MgHfIrAl (No. 216) by B3PW91 => computed VBM–CBM gap 1.96 eV
CsBr$_3$ (No. 2) by HSE06 hybrid DFT => computed VBM–CBM gap 2.91 eV
SC16 GaAs, (111) in-plane biaxial strain of +1.5% by HSE06 hybrid DFT => computed VBM–CBM gap 0.00 eV [measured: unstrained GaAs (phase not stated): band gap = 1.43 eV (E0 gap)]
MgZn3O4 (P-4m2), +3% biaxial strain in the (001) plane by N12-SX => computed VBM–CBM gap 3.00 eV [measured: Mg0.25Zn0.75O (alloy, wurtzite, P63mc): band gap = 3.8 eV (film, 300 K, optical absorption)]
MgCdSe$_2$ (No. 8) by r2SCAN+D3(BJ)-ATM => computed VBM–CBM gap 2.04 eV
In$_2$GaP$_3$ (No. 119) by SCAN => computed VBM–CBM gap 1.14 eV
MoMn$_2$Al (No. 225), (001) in-plane biaxial strain of -1.5% by r2SCAN meta-GGA (remark: doubtful) => computed VBM–CBM gap 0.00 eV
SiP (No. 12), +3% [010] uniaxial strain by LC-ωPBE => computed VBM–CBM gap 5.56 eV [measured: unstrained SiP (Cmc21): band gap = 1.71 eV]
Mg$_2$SnSiO$_6$ (No. 12) by TPSSh => computed VBM–CBM gap 4.04 eV
Na$_2$Ga$_2$S$_3$Se (No. 160) by DFT-LDA => computed VBM–CBM gap 0.00 eV
Al$_6$P$_3$SbAs$_2$ (No. 8), lattice fixed to that of Ga$_6$P$_3$SbAs$_2$ by HSE06 hybrid DFT => computed VBM–CBM gap 1.76 eV
TiMo$_2$Se$_6$ (No. 156), (0001) in-plane biaxial strain of -0.5% by r2SCAN meta-GGA => computed VBM–CBM gap 0.00 eV
ZrMoGe$_4$ (No. 65) by HISS => computed VBM–CBM gap 0.00 eV
cubic ReO$_3$ (No. 221), +1% [111] uniaxial strain by HSE06 hybrid DFT => computed VBM–CBM gap 0.00 eV [measured: unstrained ReO3 (Pm-3m): band gap = 0 eV (metallic, no gap)]
CaBeF$_4$ (No. 88), shear strain of +1.8% between the [110] and [001] directions by HSE06 hybrid DFT => computed VBM–CBM gap 10.34 eV
YVO$_4$ (No. 13), lattice fixed to that of InVO$_4$ by HSE06 hybrid DFT => computed VBM–CBM gap 3.74 eV [measured: unstrained YVO4 (I41/amd): optical gap = 4.0 eV (approximate absorption edge)]
SrZnNBr (No. 166) by HSE06 hybrid DFT => computed VBM–CBM gap 2.37 eV
LaAg$_2$Al$_2$ (No. 139), pressurized to 1.5 GPa by HSEsol => computed VBM–CBM gap 0.00 eV
RhNiP (No. 216) by HSE12s => computed VBM–CBM gap 0.00 eV
AlAs by HSE06 hybrid DFT => computed VBM–CBM gap 2.12 eV [measured: band gap = 2.16 eV (298 K)]
Mg2Zn3O5 (R3m) by OFR2 => computed VBM–CBM gap 1.34 eV [measured: Zn0.6Mg0.4O (alloy, wurtzite, P63mc): optical gap = 4.35 eV (film, 298 K, approximate, excitonic absorption edge, barrier layers, optical transmittance)]
Sc$_5$Al$_2$N$_7$ (No. 166), (0001) in-plane biaxial strain of +0.5% by HSE06 hybrid DFT => computed VBM–CBM gap 1.31 eV
BaMg$_2$Cu$_2$ (No. 69) by DFT (PBEsol) => computed VBM–CBM gap 0.00 eV
Zn$_6$S$_3$Se$_2$Te (No. 156), (0001) in-plane biaxial strain of +1.5% by r2SCAN meta-GGA => computed VBM–CBM gap 0.88 eV
Ga$_4$AlP$_4$As (No. 44) by PBEsol+SOC => computed VBM–CBM gap 1.29 eV
In$_3$GaS$_3$Se$_3$ (No. 146), (0001) in-plane biaxial strain of -2% by rev-vdW-DF2 => computed VBM–CBM gap 0.00 eV
HgZn$_3$S$_2$Se$_2$ (No. 6), +3% strain along [100], no Poisson relaxation by HSE06 hybrid DFT => computed VBM–CBM gap 1.65 eV
Nb$_3$Mo$_2$Rh (No. 123) by HSE06 hybrid DFT => computed VBM–CBM gap 0.00 eV
ScIr2Ga (Fm-3m), -1% biaxial strain in the (110) plane by rSCAN => computed VBM–CBM gap 0.00 eV
ZrRuNiZn (No. 47) by HSE06 hybrid DFT => computed VBM–CBM gap 0.00 eV
CaPdGeSi$_2$ (No. 107) by HSE06 hybrid DFT => computed VBM–CBM gap 0.00 eV
KGdTe$_2$ (No. 166), +1.6% strain along [0001], no Poisson relaxation by HSE06 hybrid DFT => computed VBM–CBM gap 1.74 eV